Ba4CoRe2O12 (R-3m): calculated and measured properties

### Lattice constant c
| source | value | notes |
|---|---|---|
| PBE+U | 28.1 Å | calculated |
| expt. | 27.77 Å | 295 K, powder X-ray diffraction |

### Lattice constant a
| source | value | notes |
|---|---|---|
| PBE+U | 5.758 Å | calculated |
| expt. | 5.725 Å | 295 K, powder X-ray diffraction |

### Net moment
| source | value | notes |
|---|---|---|
| r²SCAN+U | 0.158 μB/atom | calculated |
| r2SCAN | 0.158 μB/atom | calculated |
| PBE+U | 0.158 μB/atom | calculated |
| expt. | 0.08421 μB | saturation moment per atom, powder, 1.8 K, SQUID saturation magnetization |